Calculated properties

At the DFT-PBEsol level, TiNiCu4Al2 (Pmmm) shows an atomic volume of 12.6 Å³ per atom.
At the DFT-PBEsol level, Y3Pt3Sn (Cmcm) shows an atomic volume of 21.8 Å³ per atom.
According to SOGGA, RbErS2 (R-3m) (2 GPa) has an atomic volume of 24.8 Å³ per atom. Measurements on RbErS2 (R-3m) at ambient pressure find a volume of 26.67 Å³/atom (293 K, diffraction).
At the rev-vdW-DF2 level, Cu4HfZrSe6 (Pm) (uniaxial strain ∥ [010]: -1.6%) shows an atomic volume of 21.4 Å³ per atom.
At the DFT-PBEsol level, Ga4Al2As3Sb3 (P3m1) (-3% biaxial strain in the (0001) plane) shows an atomic volume of 24.7 Å³ per atom.
According to DFT-r2SCAN, 33R-SiC (-1.2% isotropic strain within the (10-10) plane) has an atomic volume of 10.1 Å³ per atom. Measurements on unstrained SiC (P3m1) find a volume of 10.34 Å³/atom (diffraction).
According to DFT-PBEsol, Ag2Se3 (Immm) has an atomic volume of 21.8 Å³ per atom.
According to DFT-r2SCAN, SnSiGeO6 (P1) (+0.8% isotropic strain within the (010) plane) has an atomic volume of 14.5 Å³ per atom.
According to DFT-r2SCAN, Ga2Al2AsSb3 (Fmm2) (Aem2-ordered) has an atomic volume of 27.5 Å³ per atom.
At the DFT-PBEsol level, Mn3Fe2Ni2 (Imm2) (20 GPa) (remark: doubtful) shows an atomic volume of 9.6 Å³ per atom.
According to DFT-r2SCAN, MgZnO2 (C2/m) has an atomic volume of 9.5 Å³ per atom.
At the PET-MAD-S 1.6 (machine-learned potential) level, Ag2CuAlSe4 (I-4) (uniaxial strain ∥ [001]: +1.2%) shows an atomic volume of 23.9 Å³ per atom.
At the DFT-r2SCAN level, Fe4GaAl5 (P4/mmm) (FM) (remark: doubtful) shows an atomic volume of 12.6 Å³ per atom.
According to DFT-r2SCAN, Nb2Ni2In (P4/mbm) has an atomic volume of 15.4 Å³ per atom.
According to DFT-r2SCAN, PdCo2PtIn2 (P3m1) has an atomic volume of 15.8 Å³ per atom.
According to LDA+SOC, La2Pd4GaAl3 (P-4m2) (uniaxial strain ∥ [001]: -1.2%) has an atomic volume of 18.6 Å³ per atom.